DFT results

rhombohedral perovskite LaAlO<sub>3</sub> (+0.75% shear strain between [1-100] and [11-20]) was studied in hybrid DFT (HSE06) (remark: doubtful: the cell may not be fully relaxed), where its calculated minimum direct band gap equals 5.255 eV. When unstrained LaAlO3 (R-3c) is measured, the band gap is 5.6 eV (single crystal, optical measurement). rhombohedral BiInSb<sub>2</sub>Te<sub>6</sub> [R3m, rhombohedral] was studied in HSE06+D3(BJ), where its calculated minimum direct band gap equals 0.656 eV. MgCN2 [R-3m] (-2% biaxial strain in the (0001) plane) was studied in evGW@r2SCAN, where its calculated minimum direct band gap equals 7.618 eV. rhombohedral Sn<sub>2</sub>O<sub>3</sub> [R-3, rhombohedral] was studied in hybrid DFT (HSE06), where its calculated minimum direct band gap equals 3.474 eV. rhombohedral MgZnO<sub>2</sub> [R3m, rhombohedral] (at 10 GPa) was studied in DD-RSH-CAM, where its calculated minimum direct band gap equals 5.333 eV. Measurements on MgZnO2 (alloy, P63mc) find a band gap of 4.5 eV (film). ScK2RbCl6 [#148] (under uniaxial strain of +1.5% in the [11-20] direction) was studied in DD-PBE0, where its calculated minimum direct band gap equals 8.225 eV. Within hybrid DFT (HSE06), Bi2O2Se [I4/mmm] (-1.5% biaxial strain in the (110) plane) is found to have a calculated minimum direct band gap of 2.180 eV, a strain energy per atom of 5.161 meV per atom and an avg. in-plane stress (+ = tension) of -2.879 GPa. Within DD-RSH-CAM, tetragonal RbKLi<sub>2</sub>Se<sub>2</sub> [P4mm, tetragonal] (+3% biaxial strain in the (110) plane) is found to have a calculated minimum direct band gap of 4.158 eV. Within HISS, orthorhombic CdZn<sub>3</sub>Se<sub>3</sub>Te [Pmm2, orthorhombic] is found to have a calculated minimum direct band gap of 2.162 eV. cubic ZnS (-2% biaxial strain in the (110) plane) was studied in GLLB-SC, where its calculated minimum direct band gap equals 3.649 eV. Experiment gives unstrained ZnS (sphalerite, F-43m) a band gap of 3.6 eV. Within hybrid DFT (HSE06), the sodium indium ruthenium hydride NaInRuH6 [No. 149] is found to have a calculated minimum direct band gap of 3.299 eV, a G<sub>H</sub> of 18.28 GPa, an isotropic Young's modulus in the Voigt–Reuss–Hill (VRH) scheme of 48.23 GPa, an elastic constant C<sub>11</sub> of 131.0 GPa, an elastic constant C<sub>12</sub> of 66.55 GPa and an elastic constant C<sub>13</sub> of 12.74 GPa. rhombohedral CdInPS [R3m, rhombohedral] was studied in evGW0@r2SCAN, where its calculated minimum direct band gap equals 1.650 eV.